DFT results

AuSb2 (Fm-3m); r2SCAN+D4; volume per atom: 26.3 Å³/atom [observed: volume = 24.57 Å³/atom (diffraction)]